DFT results

Formula, Symmetry, System, experiment, Method, Remark, Result
Au2RuO6, I4/mmm, -, -, DFT (r2SCAN), -, magnetic moment 0.00 μ_B/atom
Gd₂Zn₂O₅, "C2/m, monoclinic", -, -, DFT (r2SCAN), the magnetic order is undecided, maximum local moment m_max 6.86 Bohr magnetons; volume magnetization μ0M 0.00 T; energetic preference for ferromagnetism over the lowest-lying alternative ordering -4 meV per magnetic atom
Mn₂TeCl₂, "Ibam, orthorhombic", -, -, hybrid DFT (HSE06), -, calculated direct gap Eg^dir 3.54 eV
Sr₂AlS₃, "P2₁, monoclinic", -, -, "PET-MAD, harmonic, on a structure that the potential relaxed and DFT didn't", -, "lowest zone-center optical phonon frequency (MLIP, imaginary shown as negative) 24 cm⁻¹; highest zone-centre mode wavenumber from an ML force field neglecting LO/TO splitting 464 cm⁻¹; lowest phonon frequency at cell-doubling wavevectors from a machine-learning potential (negative if imaginary) 7 cm⁻¹; MLIP minimum phonon frequency ω_min (negative if imaginary, otherwise 0) 0 cm⁻¹; highest phonon wavenumber calculated with a machine-learning force field 464 cm⁻¹; average phonon frequency from a machine-learning interatomic potential 194 cm⁻¹"
YCr2Se4, I41/amd, -, -, DFT (r2SCAN), -, formation energy per atom -1.17 eV/atom
TaVPt₆, "P4/mmm, tetragonal", "double counting: fixed, bands: pbesol, kelvin: 600", -, "PBEsol+DMFT at 600 K with a fixed double counting, paramagnetic", -, "gap in the paramagnetic DMFT spectral function 0.0 eV; DMFT mass enhancement 1.40; linear specific-heat coefficient γ (DMFT, per f.u.) 18.2 mJ/(mol K²); largest long-lived local moment along one axis in paramagnetic DMFT 0.81 Bohr magnetons; maximum instantaneous local moment along a single axis (DMFT) 2.03 Bohr magnetons"
Ba2Ir2S5, P2/c, -, -, DFT (r2SCAN), -, density ρ 6.60 g/cc; energy relative to competing phases 173 meV per atom; E_coh per atom 4.88 eV/atom
Ba2Zn3Se5, I4/mmm, -, -, DFT (r2SCAN), -, formation energy per atom -1.13 eV/atom
Zr₂IrSn, "Amm2, orthorhombic", -, -, DFT (r2SCAN), -, calculated band gap 0.00 eV
Nb₂SiO₅, "P1̄, triclinic", -, -, DFT (r2SCAN), -, formation energy per atom -2.73 eV/atom
Ni₃GeS₅, "P2₁/m, monoclinic", -, -, r²SCAN+rVV10, -, magnetic moment 0.06 μ_B/atom
YCrNbO₆, "Pmn2₁, orthorhombic", -, -, r²SCAN+U, -, mean atomic volume 11.4 Å^3/atom
YMn2Co, R-3m, -, -, DFT (r2SCAN), -, formation energy per atom -0.04 eV/atom
FeAsO₄, "I4₁md, tetragonal", -, "FeAsO4 (P21/c): ordered moment = 4.01 μB (for Fe, 4.2 K, time-of-flight neutron powder diffraction)", r²SCAN+U, -, maximum local moment m_max 3.95 Bohr magnetons; volume magnetization μ0M 0.00 T; energetic preference for ferromagnetism over the lowest-lying alternative ordering -91 meV per magnetic atom
Sc5MgSi, C2/c, -, -, DFT (r2SCAN), -, formation energy per atom -0.20 eV/atom
NdPd₂Sb, "Pnma, orthorhombic", treated as non-magnetic, -, r²SCAN+rVV10, -, mean atomic volume 20.5 Å^3/atom
Al₂HfS₅, "R3m, rhombohedral", -, -, r²SCAN+rVV10, -, density ρ 3.95 g/cc; energy relative to competing phases 22 meV per atom; E_coh per atom 5.14 eV/atom
Co2Ga3, I4/mmm, -, -, DFT (r2SCAN), the magnetic order is undecided, magnetic moment 0.32 μ_B/atom
Na₂Sn₂Se₃, "Cc, monoclinic", -, -, hybrid DFT (HSE06), -, calculated direct gap Eg^dir 2.11 eV; calculated band-gap energy (incl. SOC) 1.89 eV
1T-VSe₂, -, -, -, r²SCAN+D4, -, density ρ 5.57 g/cc; energy relative to competing phases 13 meV per atom; electronic DOS g(EF) 0.44 per eV per atom
LiSm₂YTe₅, "Fddd, orthorhombic", -, -, DFT (r2SCAN), -, density ρ 5.68 g/cc; energy relative to competing phases 11 meV per atom
AlRuVO5, P21/c, -, -, r²SCAN+U, -, mean atomic volume 9.5 Å^3/atom
Ti2MnNiSi2, P21/m, -, -, r²SCAN+rVV10, -, mean atomic volume 13.4 Å^3/atom
Ru₂VO₄F₂, "Cmmm, orthorhombic", -, -, r²SCAN+U, the magnetic order is undecided, maximum local moment m_max 1.58 Bohr magnetons; volume magnetization μ0M 0.00 T; magnitude of the spin polarization at the Fermi level 0.00 %; energetic preference for ferromagnetism over the lowest-lying alternative ordering -3 meV per magnetic atom